DFT results

BaSrAsCl [#160]
functional: r2SCAN+rVV10 shifted to the HSE06 gap
refractive index at 589 nm (across c): 2.85
refractive index at 589 nm (along c): 2.73

Hf2ZrP [#63]
functional: r2SCAN
bulk modulus: 138 GPa

SrAg2SnSe3S [#1]
functional: r2SCAN+rVV10 shifted to the HSE06 gap
refractive index at 589 nm (at 50° from a): 2.76
refractive index at 589 nm (nearly perpendicular to the bc plane): 3.13
refractive index at 589 nm (at 37° from c): 3.18

Bi3O3(AsO4) [#160]
functional: r2SCAN
remark: elastically unstable
elastic constant (C11): 60.8 GPa
elastic constant (C12): 31.5 GPa
elastic constant (C13): 43.9 GPa
elastic constant (C33): 193 GPa
elastic constant (C44): -31.4 GPa
elastic constant (C14): -18.5 GPa

Ag2In2Te3Se [C2]
functional: r2SCAN + SOC
r2SCAN gap with the coupling: 0.38 eV

Y2Rh2CuSi3 [#38]
functional: r2SCAN
nearest neighbours (Cu–Si): 2.30 Å
nearest neighbours (Rh–Si): 2.39 Å
nearest neighbours (Y–Si): 3.04 Å
nearest neighbours (Y–Cu): 3.06 Å

Zr3Ni8Pt [#160]
functional: r2SCAN
states at Fermi level with spin-orbit coupling: 0.67 per eV per atom
cohesive energy with spin-orbit coupling: 5.37 eV/atom

weberite-type La3NbO7 [#62]
functional: r2SCAN
shear modulus: 60.7 GPa
Young's modulus: 154 GPa
Poisson ratio: 0.27
density: 6.20 g/cm³
hydrostatic bulk modulus: 101 GPa
universal anisotropy index: 0.63
expt.: Poisson's ratio = 0.267 (polycrystal, 97.3% dense, ultrasonic pulse-echo)

La3Pd2Sn4 [#12]
functional: r2SCAN
resistivity times mean free path along worst axis: 40.0 ×10⁻¹⁶ Ω m²

Ba2SrCu3F14 [#15]
functional: r2SCAN
bulk over shear modulus: 2.43
longitudinal sound speed: 4.56 km/s
transverse sound speed: 2.35 km/s
mean sound speed: 2.63 km/s
Debye temperature: 329 K
minimum lattice thermal conductivity: 0.91 W/(m K)

Sc2NiPd [P4/mmm]
functional: r2SCAN
resistivity times mean free path along worst axis: 7.73 ×10⁻¹⁶ Ω m²

K2HgSnO4 [#5]
functional: r2SCAN
formation energy: -1.39 eV per atom

Sr6N2Te3 [#167]
functional: r2SCAN+rVV10 shifted to the HSE06 gap
refractive index at long wavelengths: 2.39
electronic permittivity: 5.72
refractive index at 589 nm: 2.59
birefringence at long wavelengths: 0.047
birefringence at 589 nm: 0.071
onset of direct absorption at 1 per μm: 2.87 eV

9R-CsNiF3
functional: r2SCAN+U
gap slope with pressure: 29.3 meV/GPa
theoretical gap slope with log volume: -1.45 eV
theoretical least direct gap slope with log volume: -1.72 eV
log moment slope with log volume: 0.02
hydrostatic bulk modulus: 49.5 GPa

Ba3TaO6 [#12]
functional: r2SCAN
net spin moment (with spin-orbit coupling): 0.99 μB per formula unit

Sr2Sn2Bi [#65]
functional: r2SCAN+rVV10
interband ε2 (0.5 eV): 18
interband ε2 (0.75 eV): 16
interband ε2 (1 eV): 16
interband ε2 (1.25 eV): 13
interband ε2 (1.5 eV): 12
interband ε2 (2 eV): 17

TlAsCl4 [#14]
functional: r2SCAN+rVV10
formation energy: -0.98 eV per atom

BiCr3(BO3)4 [#155]
functional: r2SCAN+U
other spins edge below the valence band top: 0.82 eV
other spins edge above the conduction band bottom: 0.50 eV

CmAsO3 [P21/m]
functional: r2SCAN
sizes of spin moments (with spin-orbit coupling, Cm): 6.37 μB

C21H28Cl6O3 [P1]
functional: r2SCAN+rVV10
bulk modulus: 12 GPa

TlCuGaF6 [#5]
functional: r2SCAN shifted to the HSE06 gap
refractive index at 589 nm (at 39° from a): 1.51
refractive index at 589 nm (at 41° from c): 1.54
refractive index at 589 nm (along b): 1.54

Mg3Zr5 [Pmm2]
functional: r2SCAN
reflectance (450 nm): 58 %
reflectance (550 nm): 60 %
reflectance (633 nm): 62 %
reflectance (650 nm): 62 %

Ba2IrZn2 [C2/m]
functional: r2SCAN
absorption of a small sphere in water (400 to 700 nm): 19 μm²/μm³
absorption of a small sphere in water (700 to 1350 nm): 7.5 μm²/μm³

BaMg2InGa [#107]
functional: r2SCAN
quadrupole coupling size (Mg): 2.20 MHz
highest NQR line (Mg): 0.656 MHz
field gradient Vzz (Ga): 2.55 ×10²¹ V/m²
field gradient's asymmetry (Ga): 0.00
quadrupole coupling size (Ga): 10.5 MHz
highest NQR line (Ga): 5.26 MHz

C12H7CuN6O2 [P21]
functional: r2SCAN+rVV10
electrons per atom (filled shells, Cu 3d): 9.6
band centre from the valence band top (filled shells, Cu 3d): -0.74 eV
electrons per atom (filled shells, C 2p): 2.5
band centre from the valence band top (filled shells, C 2p): -6.13 eV
electrons per atom (filled shells, O 2p): 4.6
band centre from the valence band top (filled shells, O 2p): -4.33 eV

CaNiFeO(PO4)2 [#62]
functional: r2SCAN+U
quadrupole coupling size (Ni): 15.1 MHz
highest NQR line (Ni): 7.71 MHz
field gradient Vzz (Fe): 2.97 ×10²¹ V/m²
field gradient's asymmetry (Fe): 0.80

TiVN2 [#123]
functional: r2SCAN
colour CIELAB (L*): 82
colour CIELAB (a*): 0.00
colour CIELAB (b*): 19
colour CIELAB (C*): 19

C16H6CuN8 [P-1]
functional: r2SCAN+rVV10
absorption of a small sphere in water (400 to 700 nm): 3.0 μm²/μm³
absorption of a small sphere in water (700 to 1350 nm): 3.7 μm²/μm³

Ti3Fe2In [#123]
functional: r2SCAN
magnetisation: 0.11 T
spin polarisation at Fermi level: 4 %

Au6AlGe [#139]
functional: r2SCAN
reflectance (450 nm): 58 %
reflectance (550 nm): 66 %
reflectance (633 nm): 68 %
reflectance (650 nm): 68 %

Li3LaSb2 [#164]
functional: r2SCAN
mean Bader charge (Li): 0.86 e
mean Bader charge (La): 1.60 e
mean Bader charge (Sb): -2.09 e

SrIrPdGa2 [#119]
functional: r2SCAN
plasma frequency: 4.27 eV
rms Fermi velocity: 5.75 ×10⁵ m/s
resistivity times mean free path: 16.3 ×10⁻¹⁶ Ω m²
lowest plasma frequency: 3.77 eV
highest plasma frequency: 5.12 eV
resistivity times mean free path along best axis: 12.5 ×10⁻¹⁶ Ω m²